Simulation summary

We ran MACE-MPA-0 (machine-learned potential) on InS (Pnnm) (remark: doubtful: it relaxed to a cell whose proportions differ from the given one's by over 8%) and found that its cell volume per atom is 24.9 Å³ per atom. In experiments on it, the volume is 23.29 Å³/atom (diffraction). We ran revPBE on TiTaRu2 (Fm-3m) (at 12 GPa) and found that its cell volume per atom is 14.9 Å³ per atom. We ran PBEsol on ordered Hf0.75Zr0.25S2 (P-4m2) and found that its cell volume per atom is 19.9 Å³ per atom. When β-Ti3Au is calculated with PBEsol, the cell volume per atom is 16.1 Å³ per atom. Measurements on it find a volume of 16.54 Å³/atom (diffraction).